Computed values

When CdS (P63mc) is measured, the electron affinity is 4.8 eV (single crystal, photoemission).
Q: What does vdW-DF2 give for the (10-10) surface of wurtzite CdS [P63mc] (18.1 Å film)?
A: The electron affinity is 4.86 eV.

Q: What does LDA give for Janus PtSSe [P3m1]?
A: The density of states within about 0.4 eV of the Fermi level is 0.209 states/eV per atom.